According to r2SCAN, ordered Mg₀.₆Hg₀.₄Se (#5) has a formation energy per atom of -0.97 eV per atom.
According to PBEsol, PbSb2O6-type CaSb₂O₆ (#162) has an average volume per atom of 13.4 Å³/atom. Experimentally, it has a volume of 13.27 Å³/atom (294 K, diffraction).
At the a calculation of effective masses (r²SCAN on HSE06's structure, without spin-orbit coupling) level, Mg2AsN3 (Cmc21) shows an energy of the lowest opposite-spin conduction state above the conduction band minimum of 0.00 eV, an energy separation to the next conduction band at the CBM of 1.75 eV, a smallest energy separation to the next band among states near the valence band maximum of 0.00 eV, a hole effective mass in the lightest direction of 0.86 m0, an effective hole mass m_h* along the direction of largest mass of 3.08 m0 and an energy separation between the VBM and the opposite-spin valence band edge of 0.00 eV.
According to r2SCAN, Mn₃Ag (#221) has a formation energy per atom of 0.08 eV per atom.
At the r2SCAN level, Li₆Cd₃Tl (#11) shows a volumetric mass density of 5.31 g/cm3, a decomposition energy (negative if stable) of 24 meV/atom, a crystal binding energy relative to isolated atoms of 1.72 eV per atom and a total density of states (TDOS) at E_F of 0.29 per eV per atom.
At the r2SCAN level, Cu₂SnSe₂S (#9) (temperature: 300) (remark: without scattering by electrons) shows a lattice thermal conductivity along the most conductive direction at room temperature (BTE, r2SCAN) of 4.06 W/m·K, a κ_L (avg., isotopically pure, 300 K, r2SCAN-BTE) of 3.64 W/m·K, a κ_L along a at room temperature (BTE, r2SCAN) of 3.88 W/m·K, a κ_L along b at room temperature (r2SCAN, phonon BTE) of 3.32 W/m·K and a lattice thermal conductivity along the c axis at room temperature (BTE, r2SCAN) of 3.86 W/m·K.
According to HSE06, on the structure from r²SCAN+U, of the electrons alone, at long wavelengths, Co-åkermanite (Ca₂CoSi₂O₇) has a refractive index anisotropy (Δn) of 0.022 and an index of refraction of 1.682. As measured, it has a refractive index of 1.6764 (at 589 nm, greatest principal value).
At the perturbation theory (r²SCAN) level, SnSb2Te4 (R-3m) shows an ε_∞ (AMSET input) of 41.1.
At the r2SCAN level, LuMg₂Ir (#63) shows a shear modulus of 35 GPa and an elastic modulus (E) of 92 GPa.
At the HSE06 level, Ca₃Ga₂P₄ (#15) shows a calculated minimum vertical gap between the valence and conduction bands of 1.79 eV.
At the DD-r²SCANH with spin-orbit coupling level, InSn2I5 (I4/mcm) shows an E_g^dir − E_g (DD-r2SCANH) of 0.16 eV.
At the r2SCAN level, the Ce₃ZrO₈(100) surface (#123) shows a γ_surf of 0.98 J/m2.